Compound & Symmetry & Case & Method & Remark & Result & measured \\
\hline
Ba$_2$LaTaO$_6$ (barium lanthanum tantalum oxide) & #14 & - & MACE-MPA-0+D3(BJ) (machine-learned potential) & - & volume per atom 16.3 Å³/atom & - \\
K2HgTe2 & I4/mmm & - & PBEsol+D3(BJ) & - & directional harmonic mean hole mass ⟨1/m$_h$*⟩⁻¹ 0.630 m₀ & - \\
GaAl$_4$N$_5$ (gallium aluminum nitride) & #71 & at 6 GPa & evGW0@r2SCAN & - & calculated minimum direct band gap 5.506 eV & - \\
H2 Hf1 Se1 & #160 & -2.25% biaxial strain in the (0001) plane & PBEsol & - & elastic strain energy 11.58 meV atom⁻¹; average of the two in-plane principal stresses (tension taken as positive) -7.385 GPa & - \\
Sr-Au-Ag-Zn compound SrAu$_2$AgZn$_2$ & #164 & - & mBEEF & - & average DOS within approximately ±0.2 eV of the Fermi level 0.345 states/eV per atom & - \\
BaCa$_3$Ge$_8$ (barium calcium germanide) & #155 & -4.5% uniaxial strain along [0001] & PBEsol & without LO-TO splitting & highest-frequency Γ mode without LO–TO splitting 255 1/cm & - \\
BaLaCu2Zn2 & P-3m1 & - & PBEsol & - & average DOS within approximately ±0.2 eV of the Fermi level 0.666 states/eV per atom; VRH shear modulus G 12.85 GPa; isotropic Young's modulus in the Voigt–Reuss–Hill (VRH) scheme 35.46 GPa; elastic stiffness constant C$_{11}$ 74.12 GPa; elastic stiffness constant C$_{12}$ 47.44 GPa; elastic stiffness constant C$_{13}$ 42.50 GPa & - \\
delta-Pd$_2$Al$_3$ & - & -1% biaxial strain in the (11-20) plane & SCAN & - & volume per atom 15.4 Å³/atom & - \\
Cr-Mg compound Cr$_4$Mg & #2 & - & HSE06 & - & average DOS within approximately ±0.4 eV of the Fermi level 0.468 states/eV per atom & - \\
Ta-Ru-Ni-Cu compound TaRuNiCu & #47 & -0.8% biaxial strain in the (001) plane & PET-OMat-S (machine-learned potential) & - & elastic strain energy 2.122 meV atom⁻¹; average of the two in-plane principal stresses (tension taken as positive) -3.221 GPa & - \\
C15 NbCr$_2$ & - & - & HSE06 & - & average DOS within approximately ±0.2 eV of the Fermi level 0.599 states/eV per atom & - \\
η-AuSn$_4$ & #68 & -0.8% uniaxial strain along [001] & MS0 & - & calculated energy band gap 0.00 eV & - \\
As1 B1 Bi3 Ga3 & #8 & - & PBEsol & - & average DOS within approximately ±0.4 eV of the Fermi level 0.095 states/eV per atom; VRH shear modulus G 29.77 GPa; isotropic Young's modulus in the Voigt–Reuss–Hill (VRH) scheme 75.47 GPa; maximum zone-centre vibrational frequency of the computational cell 538.1 1/cm; energy relative to the composition-weighted average of Ga$_4$AsBi$_3$ and B$_4$AsBi$_3$ in their I$\bar{4}$2m forms 41.64 meV atom⁻¹; isotropic Poisson ratio (VRH) 0.268 & - \\
KCd2InSe4 & I-42m & - & r2SCAN & - & lattice constant a 6.898 Å; c lattice constant 10.37 Å; mass per unit volume 4.676 g cm⁻³; mean nearest-neighbor separation 2.678 Å; minimum first-shell coordination distance d$_{min}$ of In 2.578 Å; longest In bond length in the first coordination shell 2.578 Å & - \\
Zr-Ti-Au compound Zr$_2$TiAu & #123 & - & SOGGA & - & volume per atom 19.2 Å³/atom & - \\
LaAlGe (lanthanum aluminum germanide) & #109 & - & r2SCAN & - & calculated energy band gap 0.00 eV & band gap 0 eV (a metal, no gap) \\
Mn-Au-Ga compound MnAu$_2$Ga & #225 & -1.2% uniaxial strain along [110] & HISS & - & volume per atom 16.8 Å³/atom & - \\
CsKPdO2 & C2/m & - & HISS & - & volume per atom 18.8 Å³/atom & - \\
omega-phase Ti & - & - & r2SCAN & - & average DOS within approximately ±0.2 eV of the Fermi level 0.839 states/eV per atom; mean Fermi velocity ⟨v$_F$⟩ 2.239 10⁵ m/s & - \\
Ru$_4$Zn$_2$GaGe (ruthenium zinc gallium germanide) & #123 & - & PBEsol & - & formation enthalpy -0.13 eV per atom & - \\
Ba2 Co2 F2 O1 Se2 & #139 & - & SevenNet-l3i5 (machine-learned potential) & - & volume per atom 19.4 Å³/atom & - \\
Ba1 Bi1 Cd1 K2 Sb1 & #24 & - & AM05 & doubtful: the gap is so narrow that the bands may be crossed or inverted & calculated energy band gap 0.14 eV & - \\
BaPt2As & I-42d & -2% uniaxial strain along [110] & PBEsol & - & elastic strain energy 1.097 meV atom⁻¹; stress along the uniaxial loading direction (positive for tension) -0.652 GPa & - \\
TaNb$_5$N$_3$ (tantalum niobium nitride) & #8 & - & PBEsol & without LO-TO splitting & highest-frequency Γ mode without LO–TO splitting 611 1/cm & - \\